Calculations on In2GaAlN4 in Cm with r²SCAN yield a cell volume per atom of 13.2 Å^3/atom.
Calculations on the (11-20) surface of hcp Cu in P63/mmc (3.8 Å film) with PBE yield a vacuum work function of 4.55 eV. Experimentally, Cu (Fm-3m) has a work function of 4.48 eV (approximate, photoelectric threshold).
Calculations on a (0 1 0)-oriented surface of MgSiP2 in Pna2_1 (film thickness 4.0 Å) with HSE06 yield a calculated minimum direct energy gap of 2.430 eV. Experiment gives bulk MgSiP2 (chalcopyrite, I-42d) a band gap of 2.34 eV (UV-vis-NIR transmittance).
With r²SCAN, we obtain for the point defect Zr(Th) in half-Heusler ThPtSn (site fraction 1/8) a cell parameter a of 6.748 Å, a mean dopant-site bond length (CN = 4) of 2.789 Å and a relative change in volume per atom of -2.124 %.
Calculations on TlVO3 in Pbcm with HSEsol yield a calculated VBM–CBM gap of 3.92 eV.
Calculations on the point defect Al(Hf)⁰ in HfZr2AlC4 in Pmmm (32-atom simulation cell) with PBEsol yield a N(E) within ~0.4 eV of EF of 0.411 states/eV per atom.
With PBE, we obtain for a (0 1 0)-oriented surface of LaNiC2 in Amm2 (film thickness 9.1 Å) a surface formation energy of 1.52 J m-2.
Calculations on B2NP in R3m with LDA (remark: doubtful: it includes the strain energy of another functional's geometry) yield a formation energy from the elements of -0.43 eV atom⁻¹.
Calculations on a (1 0 0)-oriented surface of GeSi3 in C2 (H-terminated 13.5 Å slab) with r²SCAN yield an E_vac − E_VBM of 4.30 eV.
With SevenNet-0 (machine-learned potential), we obtain for the point defect Cl(S) in LaCuOS in P4/nmm (site fraction 1/8) a substitutional energy of -0.36 eV.
Calculations on a neutral In vacancy in Au2CuIn in P4/mmm (under +1% of biaxial strain in the (001) plane, 32-atom cell, from the pure elements) with PBE yield an E_f of 0.64 eV.
Calculations on a (11-20)-oriented surface of TaSiC2 in P3m1 (film thickness 9.7 Å) with PBE yield a surface formation energy of 1.82 J m-2.
With PBE, we obtain for the (010) surface of SnGeO4 in P21/c (9.4 Å film) an average distance from each atom to its closest neighbor of 1.909 Å, a distance between the top and bottom atomic planes of the slab of 9.094 Å and a minimum interatomic distance of 1.823 Å.
Calculations on the point defect Te(i)⁰ in MgCd3ZnTe5 in Cm (30-atom simulation cell) with HSE06@PBE yield a calculated max. energy gap near EF of 1.866 eV and a calculated gap between the highest occupied and lowest unoccupied levels of 1.866 eV.
Calculations on Bi substituting for Ge (site 2 of 2) in ScGe2SbTe5 in P3m1 (1 in 8) with rev-vdW-DF2 (remark: doubtful) yield a lattice parameter c of 17.12 Å.
With PBE, we obtain for a (11-20)-oriented surface of WMoN2 in P3m1 (film thickness 7.2 Å) a N(E) within ~0.2 eV of EF of 0.433 states/eV per atom.